DFT results

CuO [F-43m], N substituting for O, 6.25% N | revPBE | mean density of states in a window of roughly ±0.4 eV centred on E_F 1.008 states/eV per atom
theta-Al2O3 [C2/m], (001) facet, 16.5 Å thick layer | DFT (LDA) | valence band maximum below the vacuum level 6.9 eV
GaInSSe [R3m] | DFT (LDA) | electron effective mass m* 0.11 m_e
FeNi2W7 [Amm2] | WC (remark: doubtful: it includes the strain energy of another functional's geometry) | ΔE_f 0.1 eV/atom
AlO3Y [R-3c] | SevenNet-l3i5+D3(BJ) (machine-learned potential) | V/N 10 A^3/atom; vs expt.: AlO3Y (P63/mmc): volume = 12.34 Å³/atom (diffraction)
bcc Nb, (001) facet, 11.4 Å thick layer | DFT-PBEsol | mean density of states in a window of roughly ±0.2 eV centred on E_F 1.200 states/eV per atom
COY2 [R-3m], (10-10) facet, 6.0 Å thick layer | DFT-PBEsol | calculated energy band gap 0.0 eV
As2GaIn4Sb3 [R3m], (11-20) facet, 6.7 Å thick layer | DFT-PBE | E_vac − E_CBM 4.3 eV
tolbachite (Cl2Cu) [C2/m], sheet, 2-layer | PBE+D3(BJ) | maximum spin magnetic moment on a single atom 0.517 Bohr magnetons
Al5As6Ga [P31m], (10-10) facet, 6.1 Å thick layer | DFT-PBEsol | E_vac − E_CBM 4.6 eV
CdO4Zn3 [P3m1], (11-20) facet, 6.6 Å thick layer | DFT-PBEsol | calculated minimum direct energy gap 1.110 eV; vs expt.: CdO4Zn3 (alloy, P63mc): band gap = 2.46 eV (film, near-band-edge luminescence)
alpha-cristobalite GeO2 [P41212] | PBE+D3 (remark: doubtful: it includes the strain energy of another functional's geometry) | ΔE_f -1.6 eV/atom; vs expt.: GeO2 (amorphous): formation enthalpy = -128.3 kcal/mol (298 K, glass)